First-principles data

- V-W-Mo compound V2WMo (space group Fm-3m, no. 225), at p = 6 GPa: r2SCAN meta-GGA lowest optical phonon at the zone centre (negative if imaginary) 201.1 cm⁻¹
- CaZn3Ge (calcium zinc germanide) (space group I4mm, no. 107): DFT-LDA density of states within about 0.2 eV of the Fermi level 0.280 states/eV per atom
- NaCuHgSiS4 (space group I-4, no. 82): DFT (PBEsol) electron effective mass 0.18 electron masses
- calcium stannate (CaSnO3) (space group Cmcm, no. 63), +1% [100] uniaxial strain: r²SCAN+D3(BJ)-ATM volume 12.2 Å³ per atom; vs experiment: unstrained CaSnO3 (Pm-3m): volume 10.97 Å³/atom (diffraction)
- CuAgHgSiTe4 (space group I-4, no. 82): DFT (PBEsol) transverse speed of sound in a polycrystal 1.676 km/s, elastic Debye temperature 182.6 K
- aluminum arsenate (AlAsO4) (space group F-43m, no. 216): HSE06 hybrid DFT (remark: doubtful; without LO-TO splitting) highest zone-center phonon 1119 cm⁻¹
- Cu-Al compound CuAl (space group Pm-3m, no. 221), +2.4% (001) biaxial strain: r2SCAN meta-GGA (remark: doubtful) energy relative to the unstrained cell -5.048 meV/atom
- Bi2Sb4O8S (space group P-1, no. 2): optPBE-vdW hole mass (harmonic mean over directions) 1.191 m_e
- W-Ru compound W5Ru3 (space group P4/mmm, no. 123): MACE-MPA-0 (machine-learned potential) lowest optical phonon at the zone centre (negative if imaginary) 47.36 cm⁻¹
- CaB2ZrS3O3 (space group P1, no. 1): r2SCAN meta-GGA static dielectric constant 11.3
- Hf3TaCN3 (space group Pmmm, no. 47): DFT (PBEsol) formation energy -1.48 eV per atom
- AsOBr (space group P4/nmm): r²SCAN+D3(BJ) volume 17.5 Å³ per atom
- SiBiTe3 (space group P-31m, no. 162): HSE06+D3 computed smallest direct gap 1.391 eV; vs experiment: SiBiTe3 (R-3): band gap 0.25 eV (infrared absorption edge)
- CrCuTe4 (chromium copper telluride) (space group P2/m, no. 10), +3% (100) biaxial strain: MS0 density of states within about 0.2 eV of the Fermi level 0.259 states/eV per atom, spin polarisation near the Fermi level -28.31 %, largest spin moment on one atom 3.052 μB
- In5GaP4Sb2 (space group C222): r2SCAN meta-GGA (remark: without LO-TO splitting) highest zone-center phonon 328 cm⁻¹
- tungsten (W), +1% [111] uniaxial strain: HSE06 hybrid DFT density of states within about 0.2 eV of the Fermi level 0.300 states/eV per atom, mean Fermi velocity 9.679 10⁵ m/s
- YGaO3 (yttrium gallium oxide) (space group R3c, no. 161): PET-OMAD-S (machine-learned potential) shear modulus (Hill average) 62.56 GPa, Young's modulus (Hill average) 162.9 GPa, highest zone-centre vibration of the computed cell 658.0 cm⁻¹, energy of mixing from Ga2O3 and Y2O3 in the R-3c structure 4.723 meV/atom, Poisson's ratio (Hill average) 0.302, longitudinal speed of sound in a polycrystal 6.010 km/s
- RbKTl2S2 (rubidium potassium thallium sulfide) (space group Pm, no. 6): BEEF-vdW volume 36.1 Å³ per atom
- TiPtGe (titanium platinum germanide) (space group P63mc, no. 186): HSE06 hybrid DFT computed band gap 0.00 eV
- Ga2SeS (space group R3m), +1% uniaxial strain along [1-100]: r²SCAN+D3(BJ) (remark: without LO-TO splitting) highest zone-center phonon 346 cm⁻¹; vs experiment: unstrained GaSe0.5S0.5 (alloy, layered hexagonal, P63/mmc): highest zone-centre phonon 340 cm⁻¹ (Raman spectroscopy)
- ZnIn2HfO6 (zinc indium hafnium oxide) (space group R3, no. 146): DFT (PBEsol) lowest optical phonon at the zone centre (negative if imaginary) 105.8 cm⁻¹, mean electronic relative permittivity 4.875, long-wavelength refractive index (mean over directions) 2.208, birefringence (extraordinary less ordinary index) -0.085
- Mg-Pt-Ag compound Mg3Pt2Ag (space group P4/mmm, no. 123): AM05 formation energy -0.60 eV per atom
- Ba-Ir-Zn compound BaIrZn3 (space group I4mm, no. 107): PET-OMAD-S (machine-learned potential) (remark: doubtful: it relaxed to a cell whose proportions differ from the given one's by over 8%) lowest optical phonon at the zone centre (negative if imaginary) 61.25 cm⁻¹
- MnCuGa (space group P63/mmc): WC density of states within about 0.2 eV of the Fermi level 0.631 states/eV per atom, spin polarisation near the Fermi level -36.89 %, largest spin moment on one atom 3.125 μB